CaY3N3 (space group Pm-3m) by DFT (r2SCAN) → total magnetic moment per atom 0.00 μB per atom
PdNi2CsS4 (space group Cmmm) by DFT (PBE) → maximum local moment m_max 0.34 μ_B, saturation magnetisation μ_0M_s 0.06 T, magnetic energy difference ΔE = E_other − EFM (lowest-energy other order) 3 meV per magnetic atom
Tl2CoFeTe4 (space group I-42m) by DFT (r2SCAN) → atomic volume 30.2 Å³ per atom
rock-salt NaF by DFT (r2SCAN) → ion-clamped dielectric constant (r²SCAN) 1.81 [experiment: electronic permittivity = 1.74]